Calculated properties

| compound | symmetry | case | theory | remark | result | observed |
|---|---|---|---|---|---|---|
| ZrGe3Si2N8 | R-3m | C substituting for N (next to 1 Si), 1 in 16 | PET-OMat-S (machine-learned potential) | - | substitutional energy 3.14 eV | - |
| Cd2AsI(11-20) surface | R3m | film 4.5 angstroms in thickness | MS2 | - | E_vac − E_CBM 3.27 eV | - |
| alpha-quartz SiO2 | P3221 | (0001) surface, 5.5 Å film | DFT-PBEsol | - | average nearest-neighbor distance ⟨dNN⟩ 1.578 angstrom; film thickness (nucleus to nucleus) 4.478 angstrom; minimum distance between any two atoms 1.525 angstrom | - |
| BiInAsSb | R3m | - | DFT-PBEsol | - | near-Fermi-level density of states (DOS, window half-width ≈ 0.2 eV) 0.573 states/eV per atom | - |
| SnSi2Ge3 | Imm2 | - | GLLB-SC | - | directionally averaged hole effective mass (harmonic mean) 0.109 m_0 | - |
| SnCuAg2 | Pmn21 | - | DFT-PBE | - | near-Fermi-level density of states (DOS, window half-width ≈ 0.2 eV) 0.277 states/eV per atom | - |
| GeSiO4 | C2221 | (110) surface, 15.0 Å film | vdW-DF-cx | - | calculated minimum vertical band gap 4.310 eV | - |
| K2Mg5Sn3 | I4/mmm | Au substituting for Mg (14-fold site), 10% Au | vdW-DF2 | - | near-Fermi-level density of states (DOS, window half-width ≈ 0.4 eV) 0.426 states/eV per atom | - |
| MnSe2O6 | P21/c | Sb substituting for Se, 25% Sb | LDA+U | - | net spin magnetic moment per cell 5 μB; maximum site-projected spin moment 2.970 μB | - |
| Ga2InBP4 | P3m1 | - | DFT-PBEsol | - | near-Fermi-level density of states (DOS, window half-width ≈ 0.4 eV) 0.064 states/eV per atom | - |
| Ir2CdMgSr6O12 | R32 | - | DFT (r2SCAN) | - | maximum site-projected spin moment 0.432 μB | - |
| Al2LiNaSe4(010) surface | C2221 | film 9.6 angstroms in thickness | HSE06@PBE | - | calculated minimum vertical band gap 2.060 eV | - |
| SbVSe4 | P2/m | two-dimensional crystal, 1-layer-thick film | DFT (LDA) | doubtful: the cell's symmetry or starting geometry may have kept it from a lower structure | near-Fermi-level density of states (DOS, window half-width ≈ 0.2 eV) 0.508 states/eV per atom; near-EF spin polarization 24.63 %; maximum site-projected spin moment 0.213 μB | - |
| Ge7C | P-43m | - | GFN1-xTB (tight binding) | - | near-Fermi-level density of states (DOS, window half-width ≈ 0.4 eV) 0.134 states/eV per atom; shear modulus (VRH average) 36.49 GPa; VRH Young's modulus 95.61 GPa; maximum zone-centre vibrational frequency of the computational cell 310.9 cm-1; mixing energy relative to C and Ge in the Fd-3m structure 429.0 meV/atom; ν (Hill average) 0.310 | - |
| WSiC2 | R3m | (11-20) surface, 9.3 Å film | DFT (r2SCAN) | - | calculated energy gap 0.00 eV | - |
| Al8WTi3 | Amm2 | Mn_Ti defect (site 2 of 3), substituted fraction x = 1/9 | DFT-PBEsol | - | substitutional energy 1.28 eV | - |
| AlGaB4N6 | Cm | Zn_Al defect, substituted fraction x = 1/6 | r2SCAN+rVV10 | doubtful: the moment doesn't fit the electron count, so bands are partly filled on this k-mesh | net spin magnetic moment per cell 0.762 μB; maximum site-projected spin moment 0.100 μB | - |
| B20 NiSi(001) surface | P213 | film 4.5 angstroms in thickness | DFT-PBE | - | surface energy σ 0.94 J m⁻² | - |
| AgPtRu2 | P3m1 | - | PBEsol+SOC | - | near-Fermi-level density of states (DOS, window half-width ≈ 0.4 eV) 0.744 states/eV per atom | - |
| Ga4TeSe3 | P3m1 | - | SevenNet-l3i5+D3(BJ) (machine-learned potential) | - | shear modulus (VRH average) 11.48 GPa; VRH Young's modulus 30.40 GPa; single-crystal elastic constant C11 63.23 GPa; single-crystal elastic constant C12 28.03 GPa; single-crystal elastic constant C13 13.74 GPa; single-crystal elastic constant C33 36.73 GPa | - |
| MgNi(110) surface | Pm-3m | film 6.4 angstroms in thickness | DFT (LDA) | - | surface energy σ 1.49 J m⁻² | - |
| alpha-GeSe | Pnma | - | rev-vdW-DF2 | - | unit cell dimension a 11.03 angstrom; b 3.888 angstrom; length of lattice vector c 4.405 angstrom; crystal density 5.333 g/cm^3; average nearest-neighbor distance ⟨dNN⟩ 2.588 angstrom; average interlayer distance d 5.512 angstrom | a = 10.842, b = 3.839, c = 4.395 Å (295 K, powder XRD, on the paper's own axes), density = 5.6 g/cm³ |
| WMoSeTe3 | P3m1 | neutral Cu interstitial, 24-atom cell | rev-vdW-DF2 | - | calculated E_gap (HOMO-LUMO) 0.000 eV | - |
| SnCSi6 | P-42m | - | GFN1-xTB (tight binding) | - | E_mix (ref. SnSi3 and CSi3, both P-4m2) 69.56 meV/atom | - |
| Ga5P2As2Sb(100) surface | I-4m2 | film 8.0 angstroms in thickness | DFT-PBEsol | - | E_vac − E_CBM 4.10 eV | - |
| TiZrMoHfO8 | P2 | - | DFT (LDA) | - | near-Fermi-level density of states (DOS, window half-width ≈ 0.4 eV) 0.355 states/eV per atom; near-EF spin polarization 65.73 %; maximum site-projected spin moment 1.299 μB | - |
| Cd8S4Te3Se | P3m1 | - | PBEsol+D3(BJ) | - | calculated E_gap (HOMO-LUMO) 0.084 eV | - |
| RuNiGe2 | Pmc21 | (010) surface, 18.5 Å film | MACE-MPA-0 (machine-learned potential) | - | surface energy σ 2.11 J m⁻² | - |
| BaScO2F | P4/mmm | - | DFT (LDA) | - | atomic volume 13.8 Å³/atom | - |
| ZnMg3O4 | Pm-3m | - | DFT-PBEsol | - | crystal density 4.444 g/cm^3; average nearest-neighbor distance ⟨dNN⟩ 2.114 angstrom; unit cell dimension a 4.228 angstrom; average distance d_avg from Zn to the 6 nearest atoms 2.114 angstrom; average distance d_avg from Mg to the 6 nearest atoms 2.114 angstrom | - |
| Cu3ScSe3 | R-3 | Vac_Sc^× defect, 28-atom supercell, referenced to the pure elements | PET-MAD-S 1.6+D3(BJ) (machine-learned potential) | - | ΔEf 4.44 eV | - |
| RbCs2I3(110) surface | I4/mmm | film 7.5 angstroms in thickness | PET-MAD-S 1.6 (machine-learned potential) | - | surface energy σ 0.10 J m⁻² | - |